First-principles data

At the GGA-PBEsol level, Ga2AlN3 (P3m1) (+2% biaxial strain in the (0001) plane, other dimensions held) shows an energy relative to the unstrained cell of 12.77 meV/atom and a mean in-plane stress, positive in tension of 9.032 GPa. At the r²SCAN level, HfNbC2 (P4/mmm) (remark: without LO-TO splitting) shows a highest zone-center phonon of 623 cm⁻¹. At the r²SCAN level, Ru4Al3Si (Im-3m) shows a density of states within about 0.4 eV of the Fermi level of 0.550 states/eV per atom. According to PET-OMat-S+D3(BJ) (machine-learned potential), 2H-SnS2 (P-3m1) (+0.5% biaxial strain in the (0001) plane) has a volume of 22.7 Å³ per atom. At the GGA-PBEsol level, YAlN2 (P4/nmm) shows a volume of 11.8 Å³ per atom. According to r2SCAN+SOC, CdZnSe2 (P-4m2) has a theoretical band gap of 1.24 eV. In the lab, CdZnSe2 (alloy, F-43m) shows a band gap of 2.1 eV (experimental value quoted from Adachi's 2009 compilation). According to PW91, hcp Mg (P6_3/mmc) has a resistivity times mean free path, ρλ (along c) of 8.863 10⁻¹⁶ Ω m². According to optB88-vdW, ZrAl3 (Pm-3m) (on the lattice of ZrIr3) has a theoretical band gap of 0.00 eV. In experiments on unstrained ZrAl3 (tetragonal, I4/mmm), the band gap is 0 eV (a metal, no gap). At the HSE06@PBE level, ZnTe (F-43m) shows a theoretical band gap of 2.21 eV. Experimentally, it has a band gap of 2.26 eV (cubic, 300 K). According to GGA-PBEsol, stishovite (SiO2) has a hole mass (harmonic mean over directions) of 1.229 m_e, a shear modulus (Hill average) of 209.8 GPa, a Young's modulus (Hill average) of 508.0 GPa, an elastic constant C11 of 420.2 GPa and an elastic constant C12 of 197.0 GPa. In experiments on SiO2 (P42/mnm), the shear modulus is 220 GPa (stishovite), the Young's modulus is 536.16 GPa (stishovite, 298 K, isotropic aggregate average from single-crystal elastic constants), the C11 is 453 GPa (stishovite (rutile structure), 298 K) and the C12 is 211 GPa (stishovite (rutile structure), 298 K). At the LDA level, NaCl-type CsF (at 6 GPa) shows a hole mass (harmonic mean over directions) of 1.311 m_e. At the GGA-PBEsol level, K2S (Fm-3m) (remark: without LO-TO splitting) shows a highest zone-center phonon of 168 cm⁻¹.